According to LDA+U, NaO (P63/mmc) has a computed width of the largest electronic gap close to E_F of 1.929 eV and a computed HOMO-LUMO energy gap ΔE_HL of 1.929 eV.
At the rVV10 level, CsLaIn2Br6 (R3) shows a computed width of the largest electronic gap close to E_F of 2.514 eV and a computed HOMO-LUMO energy gap ΔE_HL of 2.514 eV.
Experiment gives GaSe (P63/mmc) a band gap of 2.0 eV. According to RS-DDH, β-GaSe has a computed width of the largest electronic gap close to E_F of 1.966 eV and a computed HOMO-LUMO energy gap ΔE_HL of 1.966 eV.
At the HSEsol level, Te incorporated on the Se sublattice (site 1 of 2) in a sheet of Pt3S2Se4 (1 in every 12 substituted) shows a computed width of the largest electronic gap close to E_F of 1.858 eV and a computed HOMO-LUMO energy gap ΔE_HL of 1.858 eV.
At the r2SCANh level, a neutral Br vacancy (4-fold site) in Na2SnBr4 (Cmmm) (28-atom cell) shows a computed width of the largest electronic gap close to E_F of 1.646 eV, a computed HOMO-LUMO energy gap ΔE_HL of 1.125 eV, a net spin magnetic moment per cell of 1 μB and a maximum local spin moment of 0.188 μB.
At the RS-DDH level, InTaO4 (C2/m) shows a computed width of the largest electronic gap close to E_F of 5.980 eV and a computed HOMO-LUMO energy gap ΔE_HL of 5.980 eV.
At the HLE17 level, a neutral S-on-Te antisite (site 4 of 5) in Cd2Zn4STe5 (P1) (24-atom cell) shows a computed width of the largest electronic gap close to E_F of 1.595 eV and a computed HOMO-LUMO energy gap ΔE_HL of 1.595 eV.
At the HSE06 level, Mg15ReP8N24 (P1) shows a computed width of the largest electronic gap close to E_F of 2.079 eV, a computed HOMO-LUMO energy gap ΔE_HL of 2.079 eV and a maximum local spin moment of 1.549 μB.